r2SCAN meta-GGA run on theta-CuGa₂ finished: unit cell dimension a = 2.8161 Å, c-axis lattice parameter = 5.7417 Å [experiment: a = 2.83, c = 5.839 Å (θ, tetragonal)]
DFT-LDA run on Ruddlesden-Popper Ca2TiO4, stress-free, space group Pbca, the ideal Ruddlesden-Popper cell's axes a ≤ b (remark: this method missed its lab check) finished: unit-cell dimension a = 3.773 Å, cell parameter along the b axis = 3.773 Å, c-axis lattice constant = 11.668 Å, volume per f.u. = 83.04 Å^3
r2SCAN meta-GGA run on titanium-doped HfO₂ in the polar Pca2_1 phase, Ti on 12.5% of cation sites, (111) layer biaxially strained by 0%, one Hf₂₈Ti₄O₆₄ quasirandom cell, no configurational averaging (remark: not checked against measurements) finished: a-axis length = 5.244 Å, unit-cell edge b = 4.983 Å, c-axis lattice parameter = 5.033 Å
r2SCAN+rVV10 run on anatase TiO2 with 1 Mg for Ti and 2 F for O in 8 formula units, lowest arrangement found, stress-free, space group Cm, the ideal anatase cell's axes a ≤ b (remark: not checked against measurements) finished: unit-cell dimension a = 3.769 Å, cell parameter along the b axis = 3.841 Å, c-axis lattice constant = 9.507 Å, volume per f.u. = 34.40 Å^3
DFT-LDA run on wurtzite-type Al₀.₇₅Sc₀.₂₅N with lutetium substituted on 4.17% of the cation sites, cell and ions relaxed to zero stress, single Al₃₄Sc₁₂Lu₂N₄₈ SQS cell (remark: not checked against measurements) finished: a-axis length = 3.227 Å, c-axis lattice parameter = 4.955 Å
DFT (PBEsol) run on Pca2₁ HfO₂ with La on 6.25% and W on 3.12% of the cation sites, cell and ions relaxed to zero stress, single Hf₂₉La₂WO₆₄ SQS cell (remark: not checked against measurements) finished: a-axis length = 5.259 Å, unit-cell edge b = 5.060 Å, c-axis lattice parameter = 5.080 Å
r2SCAN meta-GGA run on ZrO₂ in the polar orthorhombic Pca2_1 structure with La replacing 6.25% and Al replacing 6.25% of the cations, charge-balanced by vacancies on 3.12% of the O sites, cell and ions relaxed to zero stress, single Zr₂₈La₂Al₂O₆₂ SQS cell (remark: not checked against measurements; the polar phase is strongly distorted) finished: a-axis length = 5.296 Å, unit-cell edge b = 5.110 Å, c-axis lattice parameter = 5.136 Å
HSE06 hybrid DFT run on Mg-Sn co-doped wurtzite GaN with 4.17% Mg and 4.17% Sn on the cation sites, cell and ions relaxed to zero stress, single Ga₄₄Mg₂Sn₂N₄₈ SQS cell (remark: not checked against measurements) finished: a-axis length = 3.204 Å, c-axis lattice parameter = 5.201 Å
DFT-LDA run on wurtzite-type GaN with lutetium substituted on 8.33% of the cation sites, (0001) layer biaxially strained by -3%, one Ga₄₄Lu₄N₄₈ quasirandom cell, no configurational averaging (remark: not checked against measurements) finished: a-axis length = 3.099 Å, c-axis lattice parameter = 5.269 Å
r2SCAN meta-GGA run on wurtzite ZnO with 8.33% Li on the cation sublattice compensated by V_O on 4.17% of O sites, cell and ions relaxed to zero stress, single Zn₄₄Li₄O₄₆ SQS cell (remark: not checked against measurements) finished: a-axis length = 3.239 Å, c-axis lattice parameter = 5.219 Å
DFT-LDA run on superlattice of alternating (110) layers of rock-salt MgO and BeO, repeat unit of 1 then 1 cation layers, unstressed, symmetry P21, pseudocubic cell with b ≥ a (remark: not checked against measurements; the rock-salt cell is probably only metastable) finished: unit-cell dimension a = 4.175 Å, cell parameter along the b axis = 4.181 Å, c-axis lattice constant = 4.034 Å, volume per f.u. = 17.60 Å^3, largest absolute difference between a cell angle and 90° = 2.0 °
r2SCAN+rVV10 run on antimony-doped HfO₂ in the polar Pca2_1 phase, Sb on 18.8% of cation sites with compensating V_O on 4.69% of O sites, cell and ions relaxed to zero stress, single Hf₂₆Sb₆O₆₁ SQS cell (remark: not checked against measurements) finished: a-axis length = 5.312 Å, unit-cell edge b = 5.064 Å, c-axis lattice parameter = 5.104 Å
DFT (PBEsol) run on hafnium-doped zinc blende AlN, 12.5% of cation sites, with vacancy compensation on 4.17% of cation sites, cell and ions relaxed to zero stress, single Al₄₀Hf₆N₄₈ SQS cell (remark: not checked against measurements) finished: a-axis length = 4.434 Å
DFT (PBEsol) run on zinc blende GaN with Ca on 33.3% of the cation sites and Ta on 16.7% of the cation sites, stress-free, one quasi-random Ga24Ca16Ta8N48 cell (remark: not checked against measurements) finished: a-axis length = 4.794 Å
DFT (PBEsol) run on perovskite-type SrTiO₃ with 1 Zn on the Ti sublattice and 1 vacancy on the O sublattice per 4 formula units, lowest-energy configuration found, zero stress, space group Cm, pseudocubic axes with a ≤ b ≤ c (remark: not checked against measurements) finished: unit-cell dimension a = 3.892 Å, cell parameter along the b axis = 3.917 Å, c-axis lattice constant = 3.942 Å, volume per f.u. = 60.10 Å^3, average cation–anion–cation bond angle between linked octahedra = 166.2 °, largest absolute difference between a cell angle and 90° = 0.7 °
DFT (PBEsol) run on cubic rocksalt (B1) AlN doped with zirconium on 18.8% of the cation sites, charge-balanced by vacancies on 6.25% of the cation sites, cell and ions relaxed to zero stress, single Al₃₆Zr₉N₄₈ SQS cell (remark: not checked against measurements) finished: a-axis length = 4.189 Å
HSE06 hybrid DFT run on Zn-Si co-doped wurtzite AlN with 25% Zn and 25% Si on the cation sites, cell and ions relaxed to zero stress, single Al₂₄Zn₁₂Si₁₂N₄₈ SQS cell (remark: not checked against measurements) finished: a-axis length = 3.101 Å, c-axis lattice parameter = 5.003 Å
RPBE run on LaOs₂Si₂ [I4/mmm] finished: unit cell dimension a = 4.2562 Å, c-axis lattice parameter = 10.1296 Å [experiment: a = 4.199 Å]
r2SCAN+rVV10 run on anatase TiO2, (001) film at +1% biaxial strain, space group I41/amd, the ideal anatase cell's axes a ≤ b (remark: not checked against measurements) finished: unit-cell dimension a = 3.813 Å, cell parameter along the b axis = 3.813 Å, c-axis lattice constant = 9.394 Å, volume per f.u. = 34.14 Å^3
DFT (PBEsol) run on NaTaO₃ perovskite, pseudomorphic (001) layer, equibiaxial strain +1%, crystal symmetry P21/m, pseudocubic axis convention a ≤ b (remark: not checked against measurements) finished: unit-cell dimension a = 3.929 Å, cell parameter along the b axis = 3.929 Å, c-axis lattice constant = 3.876 Å, volume per f.u. = 59.85 Å^3, average cation–anion–cation bond angle between linked octahedra = 160.1 °, largest absolute difference between a cell angle and 90° = 0.4 °
DFT (PBEsol) run on B-doped layered hexagonal GaN (4.17% of cation sites, layers held flat), ε_xx = ε_yy = 0% referred to the wurtzite phase's (0001) plane, one SQS realization, Ga₄₆B₂N₄₈ (remark: not checked against measurements) finished: a-axis length = 3.156 Å, c-axis lattice parameter = 5.167 Å
DFT (PBEsol) run on ZnO (wurtzite), La content 12.5% of cation sites, compensating cation vacancies 6.25% of cation sites, cell and ions relaxed to zero stress, single Zn₃₉La₆O₄₈ SQS cell (remark: not checked against measurements) finished: a-axis length = 3.291 Å, c-axis lattice parameter = 5.273 Å
r2SCAN+rVV10 run on Pca2₁ HfO₂ with Lu on 6.25% and Nb on 6.25% of the cation sites, cell and ions relaxed to zero stress, single Hf₂₈Lu₂Nb₂O₆₄ SQS cell (remark: not checked against measurements) finished: a-axis length = 5.235 Å, unit-cell edge b = 5.023 Å, c-axis lattice parameter = 5.049 Å
DFT-LDA run on Ruddlesden-Popper Sr3Ti2O7 with 2 La for Sr and 2 Sc for Ti in 2 formula units, lowest arrangement found, stress-free, space group P-1, the ideal Ruddlesden-Popper cell's axes a ≤ b (remark: not checked against measurements) finished: unit-cell dimension a = 3.929 Å, cell parameter along the b axis = 3.955 Å, c-axis lattice constant = 20.040 Å, volume per f.u. = 155.72 Å^3, average cation–anion–cation bond angle between linked octahedra = 167.1 °, largest absolute difference between a cell angle and 90° = 0.3 °
r2SCAN+rVV10 run on zirconium-doped zinc blende GaN, 12.5% of cation sites, with vacancy compensation on 4.17% of cation sites, cell and ions relaxed to zero stress, single Ga₄₀Zr₆N₄₈ SQS cell (remark: not checked against measurements) finished: a-axis length = 4.536 Å
HSE06 hybrid DFT run on ZrO₂ (polar orthorhombic, No. 29) doped with Nb on 3.12% of cation sites and N on 1.56% of anion sites, cell and ions relaxed to zero stress, single Zr₃₁NbO₆₃N SQS cell (remark: not checked against measurements) finished: a-axis length = 5.268 Å, unit-cell edge b = 5.051 Å, c-axis lattice parameter = 5.081 Å
DFT-LDA run on cubic rocksalt (B1) Al₀.₆₇Sc₀.₃₃N doped with silicon on 6.25% of the cation sites, charge-balanced by vacancies on 2.08% of the cation sites, cell and ions relaxed to zero stress, single Al₂₈Sc₁₆Si₃N₄₈ SQS cell (remark: not checked against measurements) finished: a-axis length = 4.168 Å
r2SCAN meta-GGA run on Heusler Ni₂VAl (remark: the lattice has imaginary phonons at 295 K in one or more functionals) finished: unit cell dimension a = 5.748 Å [experiment: a = 5.8 Å]
r2SCAN meta-GGA run on LuNi₂Al₃ [P6/mmm] finished: unit cell dimension a = 8.865 Å, c-axis lattice parameter = 4.029 Å [experiment: a = 9, c = 4.032 Å (HoNi2.6Ga2.4 type)]
DFT-LDA run on zinc-blende-type AlN alloyed with Ca and Ti at cation fractions of 12.5% and 12.5%, respectively, cell and ions relaxed to zero stress, single Al₃₆Ca₆Ti₆N₄₈ SQS cell (remark: not checked against measurements) finished: a-axis length = 4.465 Å
r2SCAN meta-GGA run on Ta5Ge3 [I4/mcm] finished: unit cell dimension a = 10.108 Å, c-axis lattice parameter = 5.158 Å [experiment: a = 6.599, c = 12.01 Å (α)]
DFT-LDA run on perovskite KNbO3, (001) film at 0% biaxial strain, space group R3m, pseudocubic axes a ≤ b (remark: not checked against measurements) finished: unit-cell dimension a = 3.964 Å, cell parameter along the b axis = 3.964 Å, c-axis lattice constant = 3.964 Å, volume per f.u. = 62.29 Å^3, average cation–anion–cation bond angle between linked octahedra = 173.4 °, largest absolute difference between a cell angle and 90° = 0.1 °